r2SCAN gives a sheet of Cs2Se an E_vac − E_CBM of 0.62 eV.
PET-OMat-S (machine-learned potential) gives ordered Nb0.75Ta0.25O2 (No. 21) (+2% biaxial strain parallel to (100), zero out-of-plane strain) a strain-induced change in total energy of 8.488 meV/atom and a mean biaxial stress (tension positive) of 5.208 GPa.
PBEsol gives Fe2GeS4 (No. 227) ((001)-plane biaxial strain: -1.6%) a density of states within about 0.4 eV of the Fermi energy of 0.558 states/eV per atom, a strain-induced change in total energy of 4.491 meV/atom and a mean biaxial stress (tension positive) of -2.741 GPa.
r2SCAN gives HfRhGe (P-62m) (at 6 GPa) a lattice parameter a of 6.505 Å, a lattice constant c of 3.877 Å, a D_calc of 12.41 g/cm³, an average nearest-neighbor distance ⟨dNN⟩ of 2.579 Å, a minimum first-shell coordination distance d_min of Ge of 2.493 Å and a distance from Ge to its farthest first-shell neighbor of 2.767 Å. As measured, HfRhGe (P-62m) at ambient pressure has a = 6.591, c = 3.882 Å (X-ray powder diffraction).
r²SCAN+rVV10 gives Sn2WTaS8 (No. 25) a V/N of 21.4 Å³ per atom.
r²SCAN+rVV10 gives SnMn2CoO6 (No. 146) a density of states within about 0.2 eV of the Fermi energy of 0.413 states/eV per atom, an electron spin polarization in an energy window around EF of 100 % and a largest on-site spin moment of 4.195 μ_B.
RPBE predicts that fluorite CeO2 (strained +4.5% in shear between [110] and [001]) has a strain-induced change in total energy of 3.676 meV/atom and a tangential stress of 1.855 GPa.
PBEsol gives SnMn2V (No. 225) a density of states within about 0.2 eV of the Fermi energy of 0.627 states/eV per atom, an average electron speed at the Fermi level of 2.305 10⁵ m/s, an electron spin polarization in an energy window around EF of -82.01 %, a G_VRH of 94.61 GPa, a VRH Young's modulus of 247.2 GPa and an elastic tensor component C11 of 315.6 GPa.
SevenNet-0 (machine-learned potential) predicts that ordered LiFeP0.5As0.5 (No. 99) (-1.5% strain applied along the [001] axis) has a V/N of 14.4 Å³ per atom.
TPSS gives ordered PbSe0.25Te0.75 (No. 160) an average electron effective mass of 0.33 mₑ.
PBEsol predicts that Ge3Sb2S3Te3 (No. 8) ((100)-plane biaxial strain: +1.5%) has a V/N of 26.5 Å³ per atom.
HSE06@PBE gives ordered AlP0.5As0.5 (No. 160) (+1% biaxial strain parallel to (0001), zero out-of-plane strain) a computed minimum direct band gap of 2.877 eV.
PBE+D3(BJ) predicts that SnSb (P4/mmm) (+1.5% uniaxial strain along [110], other dimensions held) (remark: doubtful) has an average electron speed at the Fermi level of 11.63 10⁵ m/s and a strain-induced change in total energy of 1.352 meV/atom.
PBEsol predicts that CoFe2Mn (No. 65) has a V/N of 10.8 Å³ per atom.
PBE predicts that TaSbO5 (No. 65) has a V/N of 14.1 Å³ per atom.
Vashishta (force field) gives SiO2 (No. 181) ((0001)-plane biaxial strain: -0.8%) (remark: without LO-TO splitting) a highest optical phonon frequency at Γ of 605 cm^-1. In experiments on unstrained SiO2 (rutile (stishovite), P42/mnm), the highest zone-centre phonon is 967 cm⁻¹ (Raman scattering).
HSE06@PBE gives luzonite Al0.25Ga0.75As a computed minimum direct band gap of 1.544 eV. In the lab, Al0.25Ga0.75As (alloy, F-43m) shows a band gap of 1.81 eV (film, 300 K, direct, reflectivity).
rVV10 predicts that Re3WSe2Te6 (No. 156) has a ΔHf of 0.14 eV per atom.
WC predicts that B4PN3 (No. 215) has a computed minimum direct band gap of 1.564 eV.
GW (G0W0 from PBE) gives ordered Sc0.5Al0.5N (No. 166) a computed bandgap energy of 1.92 eV.
GLLB-SC gives Fe3RuC4 (No. 146) (remark: doubtful) a harmonic average of the effective mass of holes over crystal directions of 1.568 mₑ.
PBEsol gives Mo5W2 (No. 12) (-0.5% strain applied along the [001] axis) a distance from Mo to its farthest first-shell neighbor of 2.729 Å and a mean ε_trans of 0.159 %.
r2SCAN predicts that ordered Zr0.75Ti0.25Si (No. 6) (-2% strain applied along the [010] axis) has a density of states within about 0.2 eV of the Fermi energy of 0.269 states/eV per atom, a strain-induced change in total energy of 4.510 meV/atom and a tension-positive uniaxial stress of -4.173 GPa.
optB88-vdW predicts that VSnS4 (P-3m1) (+0.5% uniaxial strain along [1-100]) has a net magnetization of 0.17 μB/atom.
rev-vdW-DF2 predicts that PbSrF4 (No. 129) (remark: doubtful) has a harmonic average of the effective mass of holes over crystal directions of 3.107 mₑ.
PBEsol gives PdRb2F6 (No. 225) ((001)-plane biaxial strain: -1%) a static dielectric constant ε0 of 5.6.
PET-OMat-S (machine-learned potential) gives ordered TaW1.5Mo0.5N3 (No. 156) ((11-20)-plane biaxial strain: +2%) a V/N of 12.5 Å³ per atom.
AM05 gives LiNaSO (No. 156) a harmonic average of the effective mass of holes over crystal directions of 1.136 mₑ.
PBE+D3(BJ) gives TiPbCl6 (No. 146) (remark: without LO-TO splitting) a highest optical phonon frequency at Γ of 313 cm^-1.
PBEsol predicts that ordered Mg0.2Zn0.8O (No. 12) (+2.25% strain applied along the [001] axis) has a V/N of 9.7 Å³ per atom.
PBEsol predicts that AlZn2Hf (No. 123) (with the lattice vectors of HfZn2Ga) has an elastic tensor component C13 of 73.31 GPa, an elastic tensor component C33 of 195.9 GPa, an elastic tensor component C44 of 85.59 GPa, a Hill-averaged Poisson ratio of 0.234, a longitudinal sound velocity vl (polycrystalline) of 5.018 km/s and a polycrystalline shear wave velocity of 2.958 km/s.
PBEsol gives InGa3As4 (Amm2) (+4.5% biaxial strain in the (001) plane) (remark: without LO-TO splitting) a highest optical phonon frequency at Γ of 233 cm^-1.